First-principles data

ScCo2 in Fd-3m by LAK -> lattice parameter a 7.060 Å; vs measured: a = 6.921 Å (C15 Cu2Mg type)
Zn2MoO4(SeO3) in P21 by SCAN -> lattice parameter a 5.138 Å, lattice parameter b 8.274 Å, unit-cell edge length c 7.211 Å, unit-cell angle β 98.71 deg
PtHg2 in P4/mmm by AM05 -> lattice parameter a 4.734 Å, unit-cell edge length c 2.922 Å; vs measured: a = 4.675, c = 2.918 Å (PtHg2 type, tetragonal)
iridium(IV) sulfide (IrS2) in Pnma by vdW-DF3-opt2 -> lattice parameter a 19.905 Å, lattice parameter b 3.590 Å, unit-cell edge length c 5.649 Å; vs measured: a = 19.791, b = 3.567, c = 5.624 Å (diffraction, on the paper's own axes)
YbAgGe in P-62m by MS2 -> lattice parameter a 6.994 Å, unit-cell edge length c 4.226 Å; vs measured: a = 7.05, c = 4.14 Å (hexagonal ZrNiAl-type, 300 K, diffraction)
K4Ge(P2S6)2 in C2/c by revPBE+D3 -> lattice parameter a 11.791 Å, lattice parameter b 7.637 Å, unit-cell edge length c 23.098 Å, unit-cell angle β 99.42 deg
AgBiP2S6 in P-1 by r²SCANh -> lattice parameter a 6.447 Å, lattice parameter b 7.354 Å, unit-cell edge length c 9.802 Å, interaxial angle alpha 93.92 deg, unit-cell angle β 90.26 deg, lattice angle γ 96.01 deg; vs measured: a = 6.383, b = 7.144, c = 9.537 Å (single crystal, 298 K, single-crystal X-ray diffraction, on the paper's own axes)
D022 titanium trialuminide by HSE06 -> lattice parameter a 3.810 Å, unit-cell edge length c 8.616 Å; vs measured: a = 3.854, c = 8.584 Å (diffraction)
A15 Ti3Au by AM05 -> lattice parameter a 5.036 Å; vs measured: a = 5.096 Å (A15, X-ray diffraction)
brownmillerite Sr2Co2O5 in Ima2 by revPBE+D3 -> lattice parameter a 16.261 Å, lattice parameter b 5.413 Å, unit-cell edge length c 5.339 Å; vs measured: a = 5.47, b = 5.574, c = 15.745 Å (brownmillerite, on the paper's own axes)
RDP (RDP) in I-42d by r²SCAN+rVV10 -> lattice parameter a 7.500 Å, unit-cell edge length c 7.198 Å; vs measured: a = 7.58, c = 7.28 Å (H2_2 (KH2PO4 type))
zinc-blende cadmium(II) sulfide in F-43m by vdW-DF-cx -> lattice parameter a 5.843 Å; vs measured: a = 5.82 Å (zincblende, synthetic)
LiMgPO4 in Pnma by LDA -> lattice parameter a 10.001 Å, lattice parameter b 5.807 Å, unit-cell edge length c 4.619 Å; vs measured: a = 10.147, b = 5.909, c = 4.692 Å (diffraction, on the paper's own axes)
stannite Cu2ZnGeSe4 in I-42m by B3LYP -> lattice parameter a 5.695 Å, unit-cell edge length c 11.484 Å; vs measured: a = 5.606 Å (reported as stannite, Cu/Zn disorder likely, X-ray diffraction)
Tl2Hg3Se4 in C2/c by B3LYP (remark: it relaxed far from the starting structure) -> lattice parameter a 13.147 Å, lattice parameter b 7.005 Å, unit-cell edge length c 15.269 Å, unit-cell angle β 109.26 deg
BaHo2ZnO5 in Pnma by RPBE -> lattice parameter a 12.489 Å, lattice parameter b 5.781 Å, unit-cell edge length c 7.195 Å; vs measured: a = 7.071, b = 12.342, c = 5.712 Å (orthorhombic green phase (BaY2CuO5 type), (Pbnm setting, x-ray powder Rietveld refinement, on the paper's own axes)
LiGaS2 in Pna21 by PBE+D3 -> lattice parameter a 6.495 Å, lattice parameter b 7.771 Å, unit-cell edge length c 6.203 Å; vs measured: a = 6.516, b = 7.864, c = 6.221 Å (powder X-ray diffraction, on the paper's own axes)
hcp Tc in P63/mmc by r²SCAN0 -> lattice parameter a 2.713 Å, unit-cell edge length c 4.335 Å; vs measured: a = 2.74, c = 4.399 Å (hcp, 293 K)
GaV4S8 in F-43m by rVV10 -> lattice parameter a 9.724 Å; vs measured: a = 9.665 Å (295 K, synchrotron powder X-ray diffraction)
cubic rubidium hexaiodotellurate(IV) by PBE -> lattice parameter a 11.923 Å
neodymium sesquitelluride (Nd2Te3) in Pnma by r²SCAN-L -> lattice parameter a 12.339 Å, lattice parameter b 4.432 Å, unit-cell edge length c 12.080 Å; vs measured: a = 12.186, b = 4.387, c = 11.869 Å (153 K, diffraction, on the paper's own axes)
CsLu7S11 in Cmce by rVV10 -> lattice parameter a 15.291 Å, lattice parameter b 13.447 Å, unit-cell edge length c 18.884 Å; vs measured: a = 15.228, b = 13.357, c = 18.777 Å (293 K, diffraction, on the paper's own axes)
dithallium telluride (Tl2Te) in C2/c by OFR2 -> lattice parameter a 15.756 Å, lattice parameter b 8.966 Å, unit-cell edge length c 31.232 Å, unit-cell angle β 100.10 deg
Pd2Al in Pnma by r²SCANh -> lattice parameter a 5.411 Å, lattice parameter b 4.056 Å, unit-cell edge length c 7.787 Å